Formula	Symmetry	System	Theory	Remark	Result	experiment
tetragonal Mg₄SSe₂Te	P4̄m2, no. 115	-	PET-MAD-S 1.6 (machine-learned potential)	without LO-TO splitting	maximum zone-center phonon frequency (no LO-TO splitting) 350 cm^-1	-
tetragonal VNbTi₄Si₄	P4/m, no. 83	-	r²SCAN	-	formation enthalpy -0.8 eV/atom	-
1T-HfS₂	P3̄m1, no. 164	under uniaxial strain of +1% in the [11̄00] direction	r2SCAN+D3(BJ)	-	lattice parameter a 3.645 Å; cell length c 5.854 Å; ρ 6.015 g/cc; average nearest-neighbor distance ⟨dNN⟩ 2.535 Å; smallest first-neighbour distance of sulfur 2.535 Å; longest center-to-vertex distance in the S coordination polyhedron 2.543 Å	unstrained HfS2 (P-3m1): a = 3.629 Å (single crystal, 290 K, single-crystal X-ray diffraction); unstrained HfS2 (hexagonal, P-3m1): density = 6.03 g/cm³ (theoretical density)
CdI2-type SiS₂	P3̄m1, no. 164	+3.6% shear, axes [112̄0] and [0001]	LDA	-	computed energy band gap 1.1 eV	-
orthorhombic In₂Au₄SbBi	Fmmm, no. 69	-	PBEsol	-	mean atomic volume 23 Å^3/atom	-
hexagonal Zr₂V	P6/mmm, no. 191	-	PBEsol	-	formation enthalpy 0.3 eV/atom	-
cubic SnFeMnNb	F4̄3m, no. 216	-	LDA	-	longitudinal wave speed cL in a polycrystal 6.271 km s⁻¹; transverse elastic wave velocity in the polycrystal 3.381 km s⁻¹; elastic-constant Debye temperature TD 470.7 K	-
MgTa2O6	P42/mnm	+1.6% uniaxial strain along [110], other dimensions held	MACE-MPA-0+D3(BJ) (machine-learned potential)	without LO-TO splitting	maximum zone-center phonon frequency (no LO-TO splitting) 869 cm^-1	-
rhombohedral V₂WC₂	R3̄m, no. 166	in the TiV₂C₂ lattice	r²SCAN	-	average nearest-neighbor distance ⟨dNN⟩ 2.034 Å; avg. NN distance at the W site (6 neighbors) 2.170 Å	-
tetragonal Li₄K₄SeSTe₂	I4mm, no. 107	-	HSEsol+SOC	-	computed energy band gap 3.1 eV	-
tetragonal K₂RbH₂F	I4/mmm, no. 139	under biaxial strain of +1.5% in the (001) plane	r²SCAN	-	total (electronic + ionic) dielectric constant 7	-
trigonal BiLiH₆	P312, no. 149	-	HSE06	without LO-TO splitting	maximum zone-center phonon frequency (no LO-TO splitting) 1619 cm^-1	-